Computed values

Within DFT-PBEsol, TaRh in P21/m, no. 11 is found to have an incompressibility of 250 GPa.

IrCu3 in P-6m2, no. 187 was studied in DFT (r2SCAN) (remark: doubtful), where its ⟨vF⟩ equals 5.257 10⁵ m/s.

Within DFT (r2SCAN), BaMo2O4 in Imma, no. 74 is found to have a density of 6.473 g/cm³, a mean distance to the closest neighbouring atom of 2.185 Å, an a of 7.070 Å, a b of 7.070 Å, a c lattice constant of 8.072 Å and a mean bond length between the Ba site and its 4 nearest neighbours of 2.481 Å.

Mg2CoO3 in P-3m1, no. 164 was studied in hybrid DFT (HSE06), where its maximum phonon frequency at Γ (simulation cell) equals 644.4 1/cm and its maximum site-projected spin moment equals 2.694 μ_B.

ZrVRu2 in P4/mmm was studied in PET-OMat-S (machine-learned potential), where its volume per atom equals 15.6 A^3/atom.

Within rVV10, YSc3In2N6 in P2/m, no. 10 is found to have a volume per atom of 12.8 A^3/atom.

YAu2Zn3 in P6/mmm, no. 191 was studied in DFT-PBEsol, where its min. optical phonon freq. at Γ (imag. as negative) equals 42.28 1/cm, its phonon-induced electrical resistivity parallel to the basal plane at 300 K equals 47.97 μΩ·cm, its phonon-limited resistivity along the c axis at 300 K equals 18.02 μΩ·cm, its electron-phonon coupling constant λ equals 0.761 and its electron mean free path at 300 K equals 6.579 nm.

In experiments on BP (F-43m), the smallest direct gap is 4.25 eV (film, photo- and electroreflectance). Within evGW@r2SCAN, wurtzite BP in P63mc (+3% uniaxial strain along [11-20]) is found to have a computed Eg (direct) of 3.461 eV.

Within HISS, Sn5Ge2Si3 in Imm2 (-1.6% biaxial strain in the (100) plane) is found to have a volume per atom of 26.5 A^3/atom.

AgIn2AsSe2 in I-4m2 (on the lattice of AgIn2PSe2) was studied in HSE12s, where its computed band gap equals 0.76 eV.

Within DFT (r2SCAN), BaCu4As2 in Cmmm, no. 65 is found to have a min. optical phonon freq. at Γ (imag. as negative) of 37.30 1/cm.

SrCdOTe in P63mc was studied in DFT-PBEsol (remark: doubtful), where its total (electronic + ionic) dielectric constant equals 12.6.

Within DFT (r2SCAN), Sr2BiCl in R-3m, no. 166 is found to have a volume per atom of 35.7 A^3/atom.

CuAuSb4 in Fdd2, no. 43 was studied in SevenNet-0 (machine-learned potential) (remark: doubtful: it relaxed to a cell whose proportions differ from the given one's by over 8%), where its volume per atom equals 24.9 A^3/atom.

LiRhTe2 in P-3m1, no. 164 was studied in DFT (LDA), where its density of states N(E) averaged over approximately EF ± 0.2 eV equals 0.289 states/eV per atom and its ⟨vF⟩ equals 3.375 10⁵ m/s.

VW3CN3 in Pmm2, no. 25 was studied in hybrid DFT (HSE06), where its computed band gap equals 0.00 eV.

CsZnTlF4 in I4mm, no. 107 (uniaxial strain ∥ [001]: +3%) was studied in DFT (r2SCAN), where its min. optical phonon freq. at Γ (imag. as negative) equals 34.43 1/cm, its mean clamped-ion dielectric constant equals 2.741, its orientationally averaged refractive index in the long-wavelength limit equals 1.656 and its birefringence Δn (ne − no) equals -0.048.

Ga3P3Te4Se2 in P-1 was studied in DFT (LDA), where its computed band gap equals 0.00 eV.

SnSi4Ge3C2 in Imm2, no. 44 was studied in PET-MAD-S 1.6 (machine-learned potential), where its Hill-averaged shear modulus GH equals 62.43 GPa, its Hill-averaged Young's modulus equals 156.6 GPa, its maximum phonon frequency at Γ (simulation cell) equals 711.7 1/cm, its alloy formation enthalpy from the Imm2 parent compounds SnSi4Ge5 and SnSi4C5 equals 283.5 meV per atom, its νH equals 0.254 and its empirical-model Hv equals 9.427 GPa.

Within TM, Sr3VPO8 in R3m, no. 160 is found to have a volume per atom of 13.4 A^3/atom.

Within rVV10, SnSTe in R-3m, no. 166 is found to have a volume per atom of 27.7 A^3/atom.

Within CHGNet 0.3.0 (machine-learned potential), Cu2HgSiS4 in Pc, no. 7 ([001], [010] shear strain component = +3%) is found to have a strain energy of 0.486 meV per atom and a stress in shear of 0.268 GPa.

Zr2InC in R3m, no. 160 was studied in mBEEF, where its density of states N(E) averaged over approximately EF ± 0.2 eV equals 0.271 states/eV per atom and its ⟨vF⟩ equals 5.820 10⁵ m/s.

KMnSe2 in I-4m2, no. 119 (lattice parameters set to KMnTe2 values) was studied in DFT-PBEsol, where its mean distance to the closest neighbouring atom equals 2.779 Å and its mean bond length between the Se site and its 2 nearest neighbours equals 2.454 Å.

Within PET-OMat-S (machine-learned potential), Zn2PBr in I-42d, no. 122 (remark: without LO-TO splitting) is found to have a highest Γ-point phonon frequency of 396 1/cm.

Within DFT (r2SCAN), Ti6AuPd in Pm-3 is found to have a room-temperature resistivity of 56.6 μΩ·cm.

ZrTiW4 in F-43m, no. 216 was studied in PET-OMAD-S (machine-learned potential), where its formation energy equals -0.04 eV/atom.

Within TM, V2W in I4/mmm, no. 139 is found to have a density of states N(E) averaged over approximately EF ± 0.2 eV of 1.176 states/eV per atom and a ⟨vF⟩ of 4.147 10⁵ m/s.

Within PET-OMat-S (machine-learned potential), AlPtNiZn in I-4m2, no. 119 is found to have a min. optical phonon freq. at Γ (imag. as negative) of 94.97 1/cm.

BeZn4Se5 in R3m, no. 160 was studied in PET-OMAD-S (machine-learned potential), where its single-crystal elastic constant C44 equals 26.41 GPa, its νH equals 0.298, its longitudinal sound velocity vl (polycrystalline) equals 4.477 km s⁻¹, its S-wave velocity of the polycrystalline material equals 2.400 km s⁻¹ and its θD from the mean sound velocity equals 288.0 K.

Within PET-OMAD-S (machine-learned potential), WTa2Al in P42/mmc, no. 131 (remark: doubtful: the cell is unstable against strain in DFT) is found to have an incompressibility of 193 GPa.

Within DFT-PBEsol, MgZn5S4Se2 in P3m1, no. 156 is found to have an incompressibility of 69 GPa.